| crystal | space group | system | measured | functional | remark | result |
|---|---|---|---|---|---|---|
| MgSiO3 post-perovskite | Cmcm | Nb substituting for Si, 1 in 12 | undoped MgSiO3 (enstatite, Pbca): band gap 8.8 eV (300 K, normal-incidence specular reflectance) | HSE06 hybrid DFT | - | calculated width of the largest electronic gap close to E_F 2.617 eV; calculated electronic gap between occupied and empty levels 2.434 eV; total magnetization of the cell 1 μB |
| monoclinic InVO4 | C2/m | Nb substituting for In (site 1 of 2), 12.5% Nb | - | HISS | - | calculated width of the largest electronic gap close to E_F 3.667 eV; calculated electronic gap between occupied and empty levels 3.667 eV; total magnetization of the cell 2 μB; maximum local spin moment 0.746 μB |
| Ba2AuO2Cl | R-3m | neutral Ba vacancy, 42-atom cell | - | r2SCAN meta-GGA | - | calculated width of the largest electronic gap close to E_F 2.599 eV; calculated electronic gap between occupied and empty levels 0.027 eV |
| KBiSTe | R3m, rhombohedral | P replacing Te (P_Te), 1 out of 7 | - | DFT (PBEsol) | - | calculated width of the largest electronic gap close to E_F 1.334 eV; calculated electronic gap between occupied and empty levels 0.000 eV |
| InGa2P3 | C2, monoclinic | neutral Ga vacancy (V_Ga) (site 1 of 2), supercell of 36 atoms | - | TASK | - | calculated width of the largest electronic gap close to E_F 2.215 eV; calculated electronic gap between occupied and empty levels 0.000 eV |
| NiAs-type MgTe | P63/mmc, hexagonal | As replacing Te (As_Te), 1 out of 24 | undoped MgTe (phase not stated): band gap 3.6 eV | HSE06 hybrid DFT | - | calculated width of the largest electronic gap close to E_F 1.453 eV; calculated electronic gap between occupied and empty levels 0.000 eV |
| LaHfNO2 | I212121, orthorhombic | - | LaHfNO2 (Pnma): band gap 3.35 eV | r2SCAN+D3(BJ)-ATM | - | calculated width of the largest electronic gap close to E_F 2.867 eV; calculated electronic gap between occupied and empty levels 2.867 eV |
| Rb2AuBi | Cmcm, orthorhombic | Mg replacing Au (Mg_Au), 25% Mg-doped | - | HSE06 hybrid DFT | - | calculated width of the largest electronic gap close to E_F 0.854 eV; calculated electronic gap between occupied and empty levels 0.000 eV |
| Na2YScSe4 | P2/m, monoclinic | neutral Sc vacancy (V_Sc), supercell of 32 atoms | - | HSE06+SOC | doubtful: a hybrid seldom loses a moment, so this one has probably kept a false state from its start | calculated width of the largest electronic gap close to E_F 2.188 eV; calculated electronic gap between occupied and empty levels 0.000 eV; total magnetization of the cell 0.000 μB; maximum local spin moment 0.000 μB |
| RuAgBi2O6 | R3, rhombohedral | - | - | HSE06 hybrid DFT | - | calculated width of the largest electronic gap close to E_F 1.485 eV; calculated electronic gap between occupied and empty levels 1.485 eV; maximum local spin moment 1.745 μB |
| Mg2SiO4 | P-3m1, trigonal | Pt replacing Mg (Pt_Mg) (site 2 of 2), 6.25% Pt-doped | undoped Mg2SiO4 (forsterite, Pnma): optical gap 7.5 eV (single crystal, onset of absorption, possibly excitonic, band gap may be higher, optical transmission) | HSE06 hybrid DFT | - | calculated width of the largest electronic gap close to E_F 3.144 eV; calculated electronic gap between occupied and empty levels 3.144 eV; total magnetization of the cell 2 μB; maximum local spin moment 1.340 μB |
| hexagonal InGaO3 | P63/mmc | Al substituting for In, 1 in 8 | undoped InGaO3 (β-Ga2O3 type, C2/m): band gap 3.3 eV (approximate) | r2SCAN+D3(BJ) | - | calculated width of the largest electronic gap close to E_F 2.356 eV; calculated electronic gap between occupied and empty levels 2.356 eV |
| CsK2PdF5 | P4/mbm, tetragonal | neutral F vacancy (V_F) (6-fold site), supercell of 36 atoms | - | HSE06 hybrid DFT | - | calculated width of the largest electronic gap close to E_F 3.277 eV; calculated electronic gap between occupied and empty levels 3.277 eV; total magnetization of the cell 1 μB; maximum local spin moment 0.665 μB |
| KTlTeSe4 | Cm | - | - | r2SCAN meta-GGA | - | calculated width of the largest electronic gap close to E_F 0.917 eV; calculated electronic gap between occupied and empty levels 0.917 eV |
| Ba3Rh2BiO9 | P-3m1 | neutral C interstitial, 30-atom cell | - | HISS | - | calculated width of the largest electronic gap close to E_F 0.715 eV; calculated electronic gap between occupied and empty levels 0.261 eV; total magnetization of the cell 2 μB; maximum local spin moment 1.011 μB |
| Rb2MgMnF6 | P4/mmm, tetragonal | neutral native Rb interstitial (Rb_i), supercell of 30 atoms | - | HSE06 hybrid DFT | not the ground state | calculated width of the largest electronic gap close to E_F 3.905 eV; calculated electronic gap between occupied and empty levels 0.338 eV; total magnetization of the cell 14 μB; maximum local spin moment 4.419 μB |